DFT results

orthorhombic MgTa$_2$O$_6$ (magnesium tantalate) (No. 60) was studied in r2SCAN, where its bulk modulus equals 155 GPa. In the lab, MgTa2O6 (P42/mnm) shows a bulk modulus of 205.8 GPa (powder, high-pressure synchrotron X-ray diffraction).
Within r2SCAN+rVV10, trigonal CuTe$_2$Y (No. 164) is found to have a calculated density of 5.98 g cm⁻³ and a cohesive energy E$_c$ of 4.35 eV per atom.
monoclinic Co$_4$NiPt (No. 5) was studied in r2SCAN, where its elastic shear modulus equals 91 GPa and its tensile modulus equals 242 GPa.
triclinic Bi$_3$NbO$_8$ (No. 2) was studied in r2SCAN, where its elastic shear modulus equals 55 GPa and its tensile modulus equals 141 GPa.